Calculations on (PCl3)(POCl3) [P-1] with r2SCAN+D4 yield a density of 2.03 g/cm³ and an energy above competing phases of 6 meV/atom. With DFT (r2SCAN), we obtain for Mn$_{6}$FeIr$_{3}$ [#109] a calculated band gap of 0.00 eV. Calculations on Rb$_{2}$NaSbBr$_{6}$ [#225] with HSEsol yield a net moment of 0.00 μB per atom. Calculations on sodium fluoborate [#9] with DFT-PBE yield a density of 1.36 g/cm³, an energy above competing phases of 26 meV/atom and a cohesive energy of 4.92 eV/atom. As measured, NaBF4 (Cmcm) has a density of 2.47 g/cm³ (293.15 K). Calculations on CuS$_{4}$ [#3] with DFT-PBE yield a density of 1.99 g/cm³, a cohesive energy of 3.20 eV/atom and a states at Fermi level of 0.32 per eV per atom. With r2SCAN+rVV10, we obtain for MgH$_{2}$F$_{4}$ [#43] an energy of formation of -2.60 eV per atom. Calculations on nickel cobaltite [#74] with DFT (r2SCAN) yield a largest atomic moment of 1.51 μB, a magnetisation of 0.00 T and a lead of parallel spins over the best other order of -12 meV per magnetic atom. Experiment gives NiCo2O4 (spinel, Fd-3m) a saturation moment per atom of 0.214 μB (0 K). Calculations on K4Mn3F12 [Cmmm] with r2SCAN+U yield a largest atomic moment of 4.17 μB and a magnetisation of 0.00 T. With hybrid DFT (HSE06), we obtain for LaGaOS$_{2}$ [#57] a calculated band gap of 3.04 eV. When LaGaOS2 (Pbcm) is measured, the band gap is 3.0 eV (diffuse reflectance). Calculations on Mg2HgP2 [R-3m] with r2SCANh yield a net moment of 0.00 μB per atom. Calculations on Sc$_{2}$TiVC$_{4}$ [#59] (no spin) with DFT (r2SCAN) yield an energy of formation of -0.70 eV per atom. Calculations on Sr$_{3}$OsO$_{6}$ [#14] with DFT (r2SCAN) yield a largest atomic moment of 0.88 μB, a magnetisation of 0.00 T and a lead of parallel spins over the best other order of -2 meV per magnetic atom. Experiment gives Sr3OsO6 (cubic B-site-ordered double perovskite, Fm-3m) a saturation moment per atom of 0.077 μB (film, 1.9 K, SQUID-VSM magnetometry).